Q: What does EAM (force field) give for Ti2TaW3 (P3m1, no. 156) ((0001)-plane biaxial strain: +0.8%)?
A: The V/N is 17.1 A^3/atom.

Task: estimate the PET-OMat-S (machine-learned potential) result for InGaAsSb (R3m, no. 160).
Answer: V/N 30.2 A^3/atom

Task: estimate the Stillinger-Weber (force field) result for Zn2SeS (P3m1, no. 156) (uniaxial strain ε = +1% along [11-20]).
Answer: V/N 21.4 A^3/atom

Task: estimate the r2SCAN result for Ba2LaCu3O7 (Pmmm) (at 7.5 GPa).
Answer: V/N 13.1 A^3/atom

Task: estimate the PET-OMAD-S (machine-learned potential) result for ScGaN2 (P4/mmm, no. 123) (uniaxial strain ε = -0.8% along [100]).
Answer: V/N 10.4 A^3/atom

Task: estimate the PBEsol result for MnFe2Co2Ni7 (Amm2, no. 38).
Answer: V/N 10.6 A^3/atom

Task: estimate the PBEsol result for HfNbSi2C4 (P3m1, no. 156) (uniaxial strain ε = +0.75% along [0001]).
Answer: V/N 12.6 A^3/atom

Task: estimate the PET-MAD-S 1.6 (machine-learned potential) result for CuIn (R-3m, no. 166) (external pressure of 10 GPa).
Answer: V/N 15.9 A^3/atom

Task: estimate the PET-MAD-S 1.6 (machine-learned potential) result for CsCl-type ruthenium monosilicide (uniaxial strain ε = -4.5% along [001]).
Answer: V/N 12.1 A^3/atom

Task: estimate the BLYP result for HfZrN2 (P4/mmm, no. 123) ((001)-plane biaxial strain: -3%).
Answer: V/N 11.9 A^3/atom

Task: estimate the Tersoff (force field) result for Ge3Si (Cm) (+1.5% biaxial strain in the (001) plane).
Answer: V/N 22.4 A^3/atom

Q: What does PET-MAD-S 1.6 (machine-learned potential) give for Al2Ga2PSb3 (Amm2) (at 0.5 GPa)?
A: The V/N is 26.6 A^3/atom.

Q: What does PBEsol give for WCrO6 (P4/mmm)?
A: The V/N is 12.7 A^3/atom.

Q: What does rigid-ion Morse (force field) give for Mg3Zn2O5 (C2/m, no. 12) ((001)-plane biaxial strain: +1.6%)?
A: The V/N is 9.5 A^3/atom.

Task: estimate the PBEsol result for AlGa3N4 (Cm) (Cm order with 46% unlike pairs).
Answer: V/N 11.1 A^3/atom

Experimentally, unstrained Sr2ZnN2 (I4/mmm) has a volume of 19.24 Å³/atom (diffraction).
Task: estimate the PBEsol result for Sr2ZnN2 (I4/mmm, no. 139) ((100)-plane biaxial strain: -1%).
Answer: V/N 18.4 A^3/atom